Task: estimate the DFT-PBEsol result for W₆GaAl (Pm-3) (+2.4% uniaxial strain along [110], other dimensions held).
Answer: average DOS within approximately ±0.2 eV of the Fermi level 0.408 states/eV per atom, elastic strain energy 11.69 meV atom⁻¹ and uniaxial stress σ (positive in tension) 10.15 GPa

As measured, unstrained Ni0.5Pt0.5 (alloy, Fm-3m) has an ordered moment of 0.28 μB (for Ni, magnetic diffuse neutron scattering).
Task: estimate the DFT-PBE result for NiPt (R-3m) (on the lattice of NiFe).
Answer: average DOS within approximately ±0.2 eV of the Fermi level 1.293 states/eV per atom, avg. Fermi velocity v_F 3.780 10⁵ m/s, spin polarisation in the vicinity of the Fermi level -54.48 % and maximum local spin moment 0.650 μ_B

Q: What does vdW-DF-C09 give for CrPC (R-3m)?
A: The average DOS within approximately ±0.2 eV of the Fermi level is 0.685 states/eV per atom.

Q: What does LDA+SOC give for HgIn (R-3m) (-1.2% biaxial strain in the (0001) plane)?
A: The average DOS within approximately ±0.2 eV of the Fermi level is 0.411 states/eV per atom and the avg. Fermi velocity v_F is 12.38 10⁵ m/s.

Task: estimate the DFT (LDA) result for ZrTaCN (P4/mmm) (+1.6% uniaxial strain along [001], other dimensions held).
Answer: average DOS within approximately ±0.2 eV of the Fermi level 0.345 states/eV per atom and avg. Fermi velocity v_F 8.352 10⁵ m/s

Q: What does PBE+rVV10L give for NiAs-type nickel monoselenide (-1% biaxial strain in the (0001) plane)?
A: The average DOS within approximately ±0.2 eV of the Fermi level is 0.610 states/eV per atom.

Task: estimate the DFT-PBEsol result for WMoN₃F₃ (Cm) (+1.2% biaxial strain in the (100) plane).
Answer: average DOS within approximately ±0.2 eV of the Fermi level 0.387 states/eV per atom, elastic strain energy 2.989 meV atom⁻¹ and mean in-plane stress σ_∥ (positive = tensile) 2.991 GPa

Q: What does PW91 give for In₂CTe (R3m)?
A: The average DOS within approximately ±0.2 eV of the Fermi level is 0.016 states/eV per atom.

Q: What does DFT (LDA) give for Zr₃PtSi₄ (Pm)?
A: The average DOS within approximately ±0.2 eV of the Fermi level is 0.503 states/eV per atom.

Q: What does PBE+D3(BJ) give for GaSbI (P-3m1) (on the lattice of GaBiI) (remark: doubtful)?
A: The average DOS within approximately ±0.2 eV of the Fermi level is 0.402 states/eV per atom.

Task: estimate the DFT-PBEsol result for TaNbC2 (P-6m2) (-2.4% biaxial strain in the (0001) plane, other dimensions held).
Answer: average DOS within approximately ±0.2 eV of the Fermi level 0.719 states/eV per atom and avg. Fermi velocity v_F 3.798 10⁵ m/s

Task: estimate the PW91 result for Zr2CN (C2/m) (+1.2% biaxial strain in the (001) plane).
Answer: average DOS within approximately ±0.2 eV of the Fermi level 0.269 states/eV per atom

Q: What does RPBE give for NbTi3Si4 (Pmmm)?
A: The average DOS within approximately ±0.2 eV of the Fermi level is 0.578 states/eV per atom.

Q: What does DFT (r2SCAN) give for Ni₂TlAl (P4/mmm)?
A: The average DOS within approximately ±0.2 eV of the Fermi level is 0.457 states/eV per atom and the avg. Fermi velocity v_F is 6.762 10⁵ m/s.

Task: estimate the rSCAN result for Fe₃TeO₆ (R3).
Answer: average DOS within approximately ±0.2 eV of the Fermi level 0.791 states/eV per atom, spin polarisation in the vicinity of the Fermi level -12.80 % and maximum local spin moment 3.924 μ_B

Q: What does DFT-PBE give for AlVAs₂Br₂ (I-4m2) (+3% biaxial strain in the (001) plane, other dimensions held) (remark: doubtful)?
A: The average DOS within approximately ±0.2 eV of the Fermi level is 1.121 states/eV per atom.

Q: What does DFT-PBE give for 211 MAX phase Nb₂AlC (+2% biaxial strain in the (11-20) plane)?
A: The average DOS within approximately ±0.2 eV of the Fermi level is 0.414 states/eV per atom.

Experiment gives Ni3Fe (Pm-3m) an ordered moment of 2.75 μB (for Fe, neutron diffraction).
Q: What does DFT (LDA) give for L12 Ni₃Fe?
A: The average DOS within approximately ±0.2 eV of the Fermi level is 0.803 states/eV per atom, the avg. Fermi velocity v_F is 2.747 10⁵ m/s, the spin polarisation in the vicinity of the Fermi level is -59.36 % and the maximum local spin moment is 2.788 μ_B.

Task: estimate the DFT-PBE result for Hf₃Zr₂B₄N (R3m).
Answer: average DOS within approximately ±0.2 eV of the Fermi level 0.363 states/eV per atom

Task: estimate the DFT-PBE result for HfTa₃ (Cmmm) (-3% uniaxial strain along [001]).
Answer: average DOS within approximately ±0.2 eV of the Fermi level 1.480 states/eV per atom

Task: estimate the vdW-DF-C09 result for Mo₃Mn₃IrPt (Pm) (+4.5% biaxial strain in the (001) plane).
Answer: average DOS within approximately ±0.2 eV of the Fermi level 1.162 states/eV per atom

Q: What does DFT-PBE give for Hf₂Zr₂NbN₅ (I4/mmm) (-1% biaxial strain in the (110) plane)?
A: The average DOS within approximately ±0.2 eV of the Fermi level is 0.313 states/eV per atom, the elastic strain energy is 5.074 meV atom⁻¹ and the mean in-plane stress σ_∥ (positive = tensile) is -6.885 GPa.

Task: estimate the DFT-PBEsol result for LuIn₃ (Pm-3m).
Answer: average DOS within approximately ±0.2 eV of the Fermi level 0.421 states/eV per atom

Q: What does DFT-PBEsol give for RuPb₂ (Pnnm) (on the lattice of RuSb2)?
A: The average DOS within approximately ±0.2 eV of the Fermi level is 0.513 states/eV per atom.

Task: estimate the DFT-PBE result for La₃In (P6₃/mmc) (-3.6% biaxial strain in the (10-10) plane).
Answer: average DOS within approximately ±0.2 eV of the Fermi level 1.192 states/eV per atom

Task: estimate the DFT (LDA) result for InGaBi2 (P-4m2) (remark: doubtful).
Answer: average DOS within approximately ±0.2 eV of the Fermi level 0.242 states/eV per atom

Task: estimate the LAK result for Ta₂Nb₂CN₃ (I4/mmm) (at 10 GPa).
Answer: average DOS within approximately ±0.2 eV of the Fermi level 0.433 states/eV per atom

Task: estimate the r2SCAN+rVV10 result for ferrous selenide (P4/nmm) (remark: not the ground state; doubtful).
Answer: average DOS within approximately ±0.2 eV of the Fermi level 0.692 states/eV per atom and avg. Fermi velocity v_F 2.566 10⁵ m/s

Task: estimate the DFT-PBE result for palladium monogermanide (F-43m).
Answer: average DOS within approximately ±0.2 eV of the Fermi level 0.485 states/eV per atom, avg. Fermi velocity v_F 8.837 10⁵ m/s and relative total energy (Pnma phase taken as zero) 441.5 meV atom⁻¹

Task: estimate the DFT-PBE result for Ta2W3 (C2/m).
Answer: average DOS within approximately ±0.2 eV of the Fermi level 0.511 states/eV per atom

Task: estimate the rev-vdW-DF2 result for Ge2SbGaTe5 (P3m1) (+1.5% biaxial strain in the (0001) plane) (remark: doubtful).
Answer: average DOS within approximately ±0.2 eV of the Fermi level 0.260 states/eV per atom

Q: What does revTPSS give for PbSiC₂ (Pmm2)?
A: The average DOS within approximately ±0.2 eV of the Fermi level is 0.300 states/eV per atom and the avg. Fermi velocity v_F is 8.208 10⁵ m/s.